DFT results

| Formula | Space group | Functional | αa (300 K) [×10⁻⁶ K⁻¹] | Linear thermal expansion coefficient αb at room temperature [×10⁻⁶ K⁻¹] | Axial thermal expansivity αc at room temperature [×10⁻⁶ K⁻¹] | measured |
|---|---|---|---|---|---|---|
| AgP₂S₆Sc | #163 | r2SCAN+rVV10 | 13.3 | 13.3 | 23.0 | - |
| MnPZr | #62 | r2SCAN meta-GGA | 10.3 | 10.0 | 12.0 | - |
| Ba₃N₂O₁₂Si₆ | #147 | r2SCAN meta-GGA | 6.4 | 6.4 | 14.6 | - |
| Ca5VO6 | C2/m | r2SCAN+U | 10.9 | 11.6 | 10.7 | - |
| Ag₃PSe₄ | #31 | r2SCAN meta-GGA | 42.0 | -18.8 | 46.0 | - |
| gallium(III) selenate | #148 | r2SCAN meta-GGA | 9.9 | 9.9 | 2.1 | - |
| Ru₃Ta | #187 | r2SCAN meta-GGA | 11.3 | 11.3 | -3.5 | - |
| iron monoboride | #63 | r2SCAN meta-GGA | 8.3 | 4.9 | 8.7 | FeB (Pnma): linear thermal expansion coefficient 9.5 10⁻⁶/K (approximate, up to about 100 C) |
| tetragonal barium molybdate(VI) | - | r2SCAN meta-GGA | 5.8 | 5.8 | 23.0 | linear thermal expansion coefficient 8.53 10⁻⁶/K (powder, 298 to 1273 K, high-temperature X-ray diffraction) |
| delafossite silver gallate | #166 | r2SCAN meta-GGA | 10.0 | 10.0 | 4.1 | - |
| AsIn₂Sb | #115 | r2SCAN+rVV10 | 5.4 | 5.4 | 4.7 | - |
| 15R-SiC | R3m | r2SCAN meta-GGA | 2.4 | 2.4 | 2.5 | SiC (6H, P63mc): linear thermal expansion coefficient 4.46 10⁻⁶/K (in the basal plane); SiC (hexagonal, P63mc): linear thermal expansion coefficient 4.68 10⁻⁶/K (along c, plateau value between about 400 and 800 K) |
| pentavanadium octasulfide | #12 | r2SCAN meta-GGA | 8.4 | 9.5 | 11.3 | - |
| hafnium zirconate | #2 | r2SCAN meta-GGA | 5.6 | 1.7 | 9.7 | - |
| As₂F₂OSr₂Ti₂ | #139 | r2SCAN meta-GGA | 9.6 | 9.6 | 13.2 | - |
| lithium niobate-type magnesium titanium trioxide | - | r2SCAN meta-GGA | 7.9 | 7.9 | 7.7 | MgTiO3 (R-3): linear thermal expansion coefficient 7.9 10⁻⁶/K (powder, in the basal plane, 298 to 473 K, high-temperature XRD); MgTiO3 (geikielite, R-3): linear thermal expansion coefficient 11 10⁻⁶/K (powder, along c, 298 K, 25 C value of fit over 25-890 C, X-ray diffraction) |
| Bi2(SeO3)2(SeO4) | C2/c | r2SCAN meta-GGA | 14.0 | 10.1 | 12.7 | - |
| molybdenite (moly disulfide) | #194 | r2SCAN+rVV10 | 6.0 | 6.0 | 8.1 | linear thermal expansion coefficient 1.9 10⁻⁶/K (hexagonal, in the basal plane, 300 to 1000 K), linear thermal expansion coefficient 8.65 10⁻⁶/K (hexagonal, along c, 300 to 1000 K) |
| tantalum digermanide | #180 | r2SCAN meta-GGA | 10.0 | 10.0 | 8.6 | - |
| AlSiSr | #187 | r2SCAN meta-GGA | 6.1 | 6.1 | 29.0 | - |
| copper monoxide | #131 | r2SCAN meta-GGA | 6.3 | 6.3 | 4.0 | CuO (C2/c): linear thermal expansion coefficient 9.3 10⁻⁶/K (293 to 873 K), linear thermal expansion coefficient 9.3 10⁻⁶/K (mean) |
| lithium borocarbide | #194 | r2SCAN meta-GGA | 2.6 | 2.6 | 23.0 | - |
| silver aluminum ditelluride | #122 | r2SCAN+rVV10 | 10.9 | 10.9 | -1.9 | - |
| CdHgTe₂ | #160 | r2SCAN+rVV10 | 4.0 | 4.0 | 4.4 | - |